Compound & Symmetry & Case & Theory & Remark & Result & experimental value \\
\hline
Co3AuN & Pm-3m & - & LDA & - & volume 10.6 Å³/atom & - \\
rhombohedral ordered Sr$_{0.5}$Ca$_{0.5}$LaIn$_{2}$ & R-3m & indium-site gallium (14-fold site), 1-in-16 replacement & r2SCAN-L & - & density of states within about 0.4 eV of the Fermi level 0.664 states/eV per atom & - \\
cubic Ti$_{4}$P$_{3}$ & I-43d & neutral titanium interstitial, P-rich limit, 28-atom supercell & r2SCAN & - & defect formation energy 6.39 eV & - \\
tetragonal Ti$_{4}$MoC$_{4}$ & I4/m & - & HSE06 & - & calculated band gap 0.00 eV & - \\
monoclinic Ga$_{2}$Se$_{3}$ & - & gallium-site nickel (site 2 of 2), 25% Ni doping & HSE06 & - & calculated widest gap near the Fermi level 0.992 eV; calculated gap between filled and empty levels 0.000 eV & undoped Ga2Se3 (β, Cc): band gap = 1.96 eV (300 K, indirect, electroabsorption) \\
monoclinic ordered Mg$_{0.5}$Zn$_{0.5}$HfN$_{2}$ & C2 & - & SevenNet-0+D3(BJ) (machine-learned potential) & - & volume 13.8 Å³/atom & - \\
K2PdF6 & P-3m1 & Cu substituting for Pd, 1 in 6 & PBEsol & - & net spin moment of the cell 1.018 μB; largest spin moment on one atom 0.609 μB & - \\
cubic Ni$_{3}$In & Pm-3m & indium-site ruthenium, 1-in-8 replacement & PBEsol & - & lattice constant a 3.663 Å; mean distance from the doped site to its 12 nearest neighbours 2.507 Å; change in volume per atom -1.630 % & - \\
triclinic Hf$_{2}$ZnSi & P-1 & - & r2SCAN & - & lattice constant a 3.713 Å; lattice constant b 5.325 Å; lattice constant c 7.588 Å & - \\
SrWO4 & C2/c & Ni substituting for W, 1 in 4 & r2SCAN & - & substitution energy 11.09 eV & - \\
Pd2Ag5 & C2/m & neutral Pd-on-Ag antisite (site 1 of 3), 28-atom cell & r2SCAN & - & mean outward shift of the defect site's first shell of neighbours -0.016 Å; largest shift of a host atom 0.023 Å & - \\
Ag3Zn3In & P63/m & - & HSE12s & - & calculated band gap 0.00 eV & - \\
tetragonal MoPd$_{6}$Zn & P4/mmm & molybdenum-site tungsten, 1-in-4 replacement & r2SCAN & - & substitution energy -0.02 eV & - \\
tetragonal BaZrO$_{3}$ & I4/mcm & zirconium-site cobalt, 1-in-6 replacement & BEEF-vdW & doubtful: it includes the strain energy of another functional's geometry & substitution energy 8.99 eV & - \\
rhombohedral B$_{5}$PAs$_{3}$Sb (11-20) & R3m & 5.1 Å thick & r2SCAN & - & surface energy 1.46 J/m2 & - \\
trigonal ordered Sn$_{0.5}$Ge$_{0.4375}$Si$_{0.0625}$ & P3m1 & neutral tin interstitial, 48-atom simulation cell & r2SCAN+SOC & - & density of states within about 0.4 eV of the Fermi level 0.153 states/eV per atom & - \\
tetragonal TiRuIrSn & I-4m2 & tin-site bismuth, 1-in-8 replacement & PBEsol & - & density of states within about 0.4 eV of the Fermi level 0.382 states/eV per atom & - \\
orthorhombic LaYCo$_{2}$ & Amm2 & - & PBEsol & - & volume 20.1 Å³/atom & - \\
Cu2AgSn3Sb3 & R3 & - & rVV10 & - & calculated band gap 0.00 eV & - \\
tetragonal TiNiGe$_{2}$ & P4/nmm & - & HSE03 & - & calculated band gap 0.00 eV & - \\
D011 NiAl$_{3}$ & - & nickel-site platinum, 1-in-8 replacement & r2SCAN & - & lattice constant a 6.646 Å; lattice constant b 7.332 Å; lattice constant c 4.787 Å; mean distance from the doped site to its 9 nearest neighbours 2.557 Å; change in volume per atom 1.824 % & - \\
rhombohedral ordered PbS$_{0.375}$Se$_{0.125}$Te$_{0.5}$ & R-3m & neutral missing tellurium atom (site 2 of 2), 32-atom simulation cell & r2SCAN & - & mean outward shift of the defect site's first shell of neighbours -0.120 Å; largest shift of a host atom 0.135 Å & - \\
trigonal Ta$_{4}$W$_{2}$Mo$_{3}$ (10-10) & P-3m1 & 7.8 Å thick & r2SCAN & - & mean distance to the nearest neighbour 2.626 Å; distance between the film's outermost nuclei 6.278 Å; shortest distance between two atoms 2.480 Å & - \\
orthorhombic BaIr$_{2}$Ga$_{3}$ & Cmcm & gallium-site indium (6-fold site), 1-in-12 replacement & LAK & - & density of states within about 0.4 eV of the Fermi level 0.401 states/eV per atom & - \\
hexagonal InGaS$_{3}$ & P6$_{1}$ & indium-site hafnium, 1-in-6 replacement & PBEsol & doubtful: the moment doesn't fit the electron count, so bands are partly filled on this k-mesh & calculated widest gap near the Fermi level 1.775 eV; calculated gap between filled and empty levels 0.000 eV & undoped InGaS3 (P61): band gap = 2.73 eV (imaging spectroscopic ellipsometry) \\
MoNi5 & F-43m & Ti substituting for Mo, 1 in 4 & PBEsol & - & density of states within about 0.4 eV of the Fermi level 0.957 states/eV per atom & - \\
hexagonal Sr$_{3}$MnN$_{3}$ (0001) & P6$_{3}$/m & 5.2 Å thick & HSE06 & - & largest spin moment on one atom 0.893 μB & - \\
tetragonal ZrCo$_{4}$Ge$_{6}$ (100) & I-42m & 9.2 Å thick & HISS & - & density of states within about 0.2 eV of the Fermi level 0.282 states/eV per atom & - \\
trigonal ordered Hg$_{0.25}$Zn$_{0.75}$S$_{0.75}$Te$_{0.25}$ (11-20) & P3m1 & 4.0 Å thick & r2SCAN & - & electron affinity 3.47 eV & - \\
tetragonal Ca$_{2}$Au$_{3}$InAl$_{4}$ & P-4m2 & indium-site germanium, 1-in-4 replacement & PBEsol & - & substitution energy -0.25 eV & - \\
Li2SiO3 & Cmc21 & - & r2SCAN & - & lattice constant a 9.365 Å; lattice constant b 5.356 Å; lattice constant c 4.642 Å; density 2.567 g/cm³; mean distance to the nearest neighbour 1.718 Å; shortest distance between two atoms 1.596 Å & a = 9.394, b = 5.404, c = 4.649 Å (298 K, diffraction, on the paper's own axes), density = 2.52 g/cm³ \\
monoclinic SnPt$_{3}$S$_{4}$Se$_{4}$ & Cm & isolated sheet, number of layers: 1 & optB88-vdW & doubtful: it includes the strain energy of another functional's geometry & energy of formation -0.33 eV/atom & - \\